First-principles data

PET-OMat-S (machine-learned potential) run on Zr₃Ag₃Zn₂ (Pmm2, orthorhombic) finished: formation energy = 0.00 eV/atom
PET-MAD-S 1.6 (machine-learned potential) run on Zn₂SnPCl₃ (P4/mmm, tetragonal) finished: lowest optical phonon at the zone centre (negative if imaginary) = -63.99 cm⁻¹
LDA run on InGaAlN3 (P63mc) finished: hole mass (harmonic mean over directions) = 0.476 m_e
LDA run on germanium monosulfide, sheet, +0.8% uniaxial strain in its plane, at right angles to a shortest lattice vector finished: hole mass (harmonic mean over directions) = 0.197 m_e
HSE06@PBE run on NbWReS6, sheet, -1% uniaxial strain in its plane, at right angles to a shortest lattice vector finished: calculated smallest direct gap = 1.899 eV
PBE run on Al3PAs2 (P3m1), -2% uniaxial strain along [11-20] finished: volume = 22.4 Å³/atom
GFN1-xTB (tight binding) run on beta-copper(I) tetraiodomercurate(II), +1.2% biaxial strain in the (100) plane finished: mean electron effective mass = 0.24 m_e
LDA run on CoNi (R3̄m, rhombohedral) finished: net magnetic moment = 1.12 μB/atom; vs expt.: CoNi (alloy, Fm-3m): saturation moment per atom 1.235 μB (magnetic induction)